{"compound": "Al2B6N5P3", "space_group": "P3m1", "system": "+2% uniaxial strain along [1-100], other dimensions held", "method": "GGA-PBEsol", "median energy of the optical transitions [eV]": 6.932, "energy relative to the unstrained cell [meV/atom]": 4.134, "uniaxial stress, positive in tension [GPa]": 6.750}
{"compound": "ordered Cs0.5Rb0.5O", "space_group": "C2", "system": "ordering with C2 symmetry, 62% of pairs unlike", "method": "TPSS", "calculated band gap [eV]": 2.33}
{"compound": "wolframite-type NiMoO4", "system": "-0.8% uniaxial deformation along [010]", "experiment": "unstrained NiMoO4 (C2/m): ordered moment 1.45 μB (for Ni, 1.5 K, neutron powder diffraction)", "method": "GGA-PBEsol", "largest spin moment on one atom [μB]": 1.453, "energy relative to the unstrained cell [meV/atom]": 0.396, "uniaxial stress, positive in tension [GPa]": -1.393}
{"compound": "ordered In0.8Al0.2P0.6As0.4", "space_group": "Imm2", "method": "r²SCAN", "electron effective mass [electron masses]": 0.08}